According to PBE, orthorhombic ordered Zr0.5Ti0.5C (010) (No. 59) (4.6 Å thick layer) has a computed bandgap of 0.00 eV.
According to PET-OMat-S (machine-learned potential), PbSnSe2Te (R3m) (remark: doubtful: it includes the strain energy of another functional's geometry) has an E_f of -0.29 eV per atom.
At the r2SCAN level, tetragonal EuRh2As2 (100) (No. 139) (4.0 Å thick layer) shows a work function φ of 4.63 eV.
At the WC level, rock-salt SrTe (110) (No. 225) (11.9 Å thick layer) (remark: doubtful: it includes the strain energy of another functional's geometry) shows an E_surf of 0.64 J/m².
At the PBE level, Zr substituting for Nb in ScTaNb2Re2 (Imm2) (8.33% Zr) shows an electronic density of states near the Fermi level (within about 0.4 eV) of 0.558 states/eV per atom.
At the SevenNet-l3i5 (machine-learned potential) level, cubic Mg4SO3 (No. 221) (remark: doubtful: the cell and its end members may not have kept one structure) shows a ΔH_mix relative to MgO (Fm-3m) and MgS (Fm-3m) of 280.9 meV per atom.
According to WC, a substitutional nitrogen impurity at the oxygen site (NO) (site 1 of 10) in monoclinic Ta3SbO10 (No. 6) (x_N = 10%) has a total spin magnetic moment of the cell of 1 μB and a maximum local spin moment of 0.696 μB.
At the HSE03 level, a neutral aluminum vacancy (VAl) in trigonal ordered Al0.5Ga0.5CuO2 (No. 164) (calculated in a cell of 32 atoms) shows a computed widest DOS gap near the Fermi level EF of 1.226 eV, a computed energy gap between occupied and unoccupied states of 0.000 eV, a total spin magnetic moment of the cell of 3 μB and a maximum local spin moment of 0.260 μB. Experimentally, undoped Al0.5Ga0.5CuO2 (alloy, R-3m) has a band gap of 2.84 eV (optical absorption).
At the LDA level, monoclinic Zr2CoP (010) (No. 11) (5.5 Å thick layer) shows an electronic density of states near the Fermi level (within about 0.2 eV) of 1.038 states/eV per atom.
According to PBE, orthorhombic ZnAs (010) (No. 61) (7.3 Å thick layer) has an electron affinity (EA) of 3.82 eV.
At the PBE level, a substitutional zirconium impurity at the hafnium site (ZrHf) in trigonal HfMoC2 (No. 164) (1/9 substitution) shows a unit-cell parameter a of 3.156 Å, a c of 5.549 Å, an average distance from the dopant site to its 6 nearest neighbors of 2.354 Å and a per-atom volume change ΔV/V0 of 0.181 %.
At the r2SCAN level, a substitutional gold impurity at the copper site (AuCu) in hexagonal AlCu (No. 194) (x_Au = 12.5%) shows a unit-cell parameter a of 2.772 Å, a c of 8.205 Å, an average distance from the dopant site to its 12 nearest neighbors of 2.712 Å and a per-atom volume change ΔV/V0 of 3.366 %.